rock-salt InP [Fm-3m] (-1% biaxial strain in the (110) plane) was studied in GGA-PBEsol (remark: without LO-TO splitting), where its highest optical phonon frequency at Γ equals 195 1/cm. As measured, InP (F-43m) has a highest zone-centre phonon of 304 cm⁻¹ (at room temperature, by Raman scattering, on a single crystal).